Simulation summary

PBEsol run on BaTaP₂ (barium tantalum phosphide) in R3̄m finished: lowest optical-branch frequency at the BZ center (negative for an imaginary mode) = 80.78 cm-1
PBEsol run on Zr₂MnNi₂ intermetallic in Immm finished: DOS near EF (about ±0.2 eV) = 1.224 states/eV per atom, spin polarization P close to the Fermi level = -6.33 %, largest on-site spin moment = 2.525 Bohr magnetons
vdW-DF2 run on VRe8 in I4/mmm finished: ΔHf = 0.1 eV atom⁻¹
rVV10 run on C7H8N2O2 in P-1 finished: volume = 9 Å³ per atom; vs measured: volume = 10.10 Å³/atom (223 K, diffraction)